At the SG4 level, triclinic BeZnPb₂Sb₃P (P1) (remark: doubtful: it includes the strain energy of another functional's geometry) shows a heat of formation of 0.16 eV atom⁻¹.
At the DFT (PBEsol) level, orthorhombic In₃Al₂As₂Bi₃ (Imm2) shows a polycrystalline shear modulus in the Voigt-Reuss-Hill approximation of 20.15 GPa, a VRH Young's modulus of 52.68 GPa, a ν_VRH of 0.307, a longitudinal sound speed in the polycrystalline material of 3.415 km/s, an aggregate shear-wave velocity V_S of 1.801 km/s and a Debye temperature derived from elastic moduli of 190.0 K.
According to MACE-MPA-0 (machine-learned potential), tetragonal Ga₄GeSb₂Te (I-42m) has an incompressibility of 48 GPa.
At the optB86b-vdW level, rhombohedral La₂ZnPtO₆ (R-3) (remark: doubtful: it includes the strain energy of another functional's geometry) shows a heat of formation of -2.43 eV atom⁻¹.
At the rVV10 level, trigonal NbMo₂Se₂Te₄ (P3m1) (at 1.5 GPa) shows an average volume per atom of 25.0 Å³/atom.
At the hybrid DFT (HSE06) level, orthorhombic SrCaPd₂Zn (Imm2) shows a softest optical mode frequency at q = 0 (negative if unstable) of 86.20 1/cm.
At the DFT (r2SCAN) level, monoclinic Sr₂CaSnTeSe₃ (Pm) (remark: doubtful) shows a conduction-band effective mass of 0.32 m0.
Measurements on Sn (α, Fd-3m) at ambient pressure find a band gap of 0.0 eV (300 K). At the DFT (r2SCAN) level, alpha-Sn (Fd-3m) (at 1 GPa) shows a calculated band gap of 0.00 eV.
According to DFT (r2SCAN), tetragonal BaMgAsBr (P4/nmm) (-2% biaxial strain in the (110) plane) has a (110) out-of-plane strain of 1.109 %.
Experiment gives Zr3In (Pm-3m) a volume of 22.18 Å³/atom (diffraction). At the DFT (r2SCAN) level, orthorhombic Zr₃In (Pmmm) shows an average volume per atom of 22.6 Å³/atom.
At the GFN1-xTB (tight binding) level, rhombohedral SnGe₅C₂ (R3m) (-0.75% biaxial strain in the (0001) plane) shows a density of states within about 0.2 eV of the Fermi energy of 0.123 states/eV per atom, a strain energy of 0.794 meV per atom and a mean in-plane stress σ_∥ (positive = tensile) of -0.996 GPa.
According to DFT (PBEsol), tetragonal Sn₃SiO₈ (P-4m2) (at 2.5 GPa) (remark: without LO-TO splitting) has a maximum zone-center phonon frequency (no LO-TO splitting) of 843 1/cm.